Simulation summary

formula & symmetry & theory & lattice constant a [Å] & lattice constant c [Å] & measured \\
\hline
α-quartz GeO2 & P3121 & revTPSS & 5.047 & 5.758 & a = 4.987, c = 5.652 Å (alpha-quartz type, 300 K, diffraction) \\